DFT results

Calculations on KLiI2 (space group P4/mmm) with DFT (PBEsol) yield a B0 of 15 GPa.

Calculations on ordered Ga0.5Al0.5N (space group R-3m, rhombohedral) (+1% (11-20) biaxial strain) with DFT (PBEsol) yield a B0 of 231 GPa.

Calculations on ordered Sc0.75In0.25N (space group I4/mmm, tetragonal) with PET-OMAD-S (machine-learned potential) yield a B0 of 195 GPa.

Calculations on CsCl-type AuMg with PET-OMAD-S (machine-learned potential) yield a B0 of 86 GPa.

With PET-OMAD-S (machine-learned potential), we obtain for zinc-blende indium(III) phosphide a B0 of 63 GPa. In experiments on it, the bulk modulus is 71 GPa (from measured elastic constants).

Calculations on hexagonal lithium antimonide (space group P63/mmc, hexagonal) with DFT (PBEsol) yield a B0 of 30 GPa.

Calculations on AlN2Y (space group P3m1, trigonal) with DFT (PBEsol) yield a B0 of 138 GPa.

With DFT (PBEsol), we obtain for ordered ZnSe0.5Te0.5 (space group R3m, rhombohedral) a B0 of 57 GPa.

Calculations on C4Ti2WZr (space group I-4m2, tetragonal) with PET-MAD-S 1.6 (machine-learned potential) yield a B0 of 247 GPa.

With DFT (PBE), we obtain for CsCl-type AlIr a B0 of 230 GPa.

With DFT (PBEsol), we obtain for PtAg (space group P4/mmm) a B0 of 192 GPa.

Calculations on half-Heusler LiMgP (space group F-43m) with DFT (PBEsol) yield a B0 of 56 GPa.

With DFT (PBEsol), we obtain for MgNaSb (space group P4/nmm, tetragonal) a B0 of 29 GPa.

Calculations on B8MgSc3 (space group P6/mmm, hexagonal) with DFT (PBEsol) yield a B0 of 188 GPa.

With DFT (PBEsol), we obtain for HfN3NbTi (space group I4mm, tetragonal) a B0 of 286 GPa.

Calculations on ordered AgAl0.5Ga0.5Te2 (space group I-4, tetragonal) with DFT (PBEsol) yield a B0 of 50 GPa.